Simulation summary

[r2SCAN+D3(BJ)] C₁₀H₆B₂F₄N₄ [C2/m]: volume = 10 Å³/atom; vs experiment: volume = 10.73 Å³/atom (150 K, diffraction)
[DFT-PBEsol] BaO₂Sr [P4/mmm]: calculated band gap = 2.0 eV
[PET-OMat-S (machine-learned potential)] AuHfNi₄ [F4̄3m]: shear modulus (Hill average) = 89.00 GPa, Young's modulus (Hill average) = 231.1 GPa, elastic constant C11 = 291.5 GPa, elastic constant C12 = 140.2 GPa, elastic constant C44 = 99.22 GPa, Poisson's ratio (Hill average) = 0.298
[DFT-PBEsol] AlPd₆Ta [P4/mmm], +1% uniaxial strain along [001]: volume = 15 Å³/atom
[DFT (r2SCAN)] BiCu₂SbSr₂ [P4̄m2]: elastic constant C11 = 68.29 GPa, elastic constant C12 = 57.41 GPa, elastic constant C13 = 19.92 GPa, elastic constant C33 = 105.8 GPa, elastic constant C44 = -1.77 GPa
[SevenNet-0+D3(BJ) (machine-learned potential)] KCdCO3F [P-6m2]: energy of formation = -1.8 eV/atom
[LAK] C₂N₂Se₂Sn [P1̄]: hole mass (harmonic mean over directions) = 0.652 m_e
[MACE-MPA-0 (machine-learned potential)] CuPd₈ [I4/mmm]: energy of formation = 0.0 eV/atom
[r2SCAN+rVV10] F₃Ge₃NO₄ [R3]: volume = 16 Å³/atom
[DFT (r2SCAN)] PdNi2 [P-3m1]: calculated band gap = 0.0 eV
[TASK] 2H-tungsten diselenide, +3.38% shear strain between [11-20] and [1-100]: calculated band gap = 1.4 eV; vs experiment: unstrained WSe2 (layer-type, P63/mmc): band gap = 1.2 eV
[MACE-MPA-0 (machine-learned potential)] Mn5In [Cmmm] (remark: without LO-TO splitting): top optical phonon = 242 cm-1
[DFT-PBEsol] AgAu₅P [P4/mmm]: volume = 18 Å³/atom
[vdW-DF2] AgCl₅Mg₂ [Cmcm] (remark: doubtful): hole mass (harmonic mean over directions) = 3.850 m_e
[DFT (r2SCAN)] O₈Pt₃ [R3̄], +2% biaxial strain in the (0001) plane: density of states within about 0.4 eV of the Fermi level = 0.628 states/eV per atom, energy relative to the unstrained cell = 6.142 meV/atom, mean in-plane stress, positive in tension = 4.746 GPa
[r2SCAN+D3(BJ)] ruthenium tetroxide (RuO₄) [C2/c], at 2 GPa: volume = 13 Å³/atom
[DFT (r2SCAN)] Au₆MnTa [C2/m]: volume = 17 Å³/atom
[hybrid DFT (HSE06)] lead telluride (PbTe) [P6₃/mmc], -2% uniaxial strain along [0001]: onset of strong absorption (10 per μm) = 1.895 eV, reflectance at 589 nm = 51.40 %, refractive index at 589 nm = 5.845, extinction coefficient at 589 nm = 1.122, refractive index at 193 nm = 0.844, extinction coefficient at 193 nm = 2.239; vs experiment: unstrained PbTe (Fm-3m): refractive index = 5.48 (at 18520 nm)
[DFT-PBEsol] Al₂AsInP₂ [Imm2]: mean electron mass = 0.34 m_e
[DFT-PBEsol] MnS₄Zr₂ [Fd3̄m], spins alternating (001) planes: net moment = 0.0 μB/atom
[r2SCAN+rVV10] C₃₀H₁₂O₄ [P1̄] (remark: doubtful): mean electron mass = 2.94 m_e
[DFT (r2SCAN)] Li2SnSTe2 [P3m1]: volume = 24 Å³/atom
[DFT (r2SCAN)] NaNbO3 [P4mm]: calculated band gap = 2.2 eV; vs experiment: NaNbO3 (Pbcm): band gap = 3.28 eV (approximate)
[rev-vdW-DF2] rubidium hexafluoroplatinate(IV) (Rb₂PtF₆) [P3̄m1] (remark: doubtful): hole mass (harmonic mean over directions) = 8.107 m_e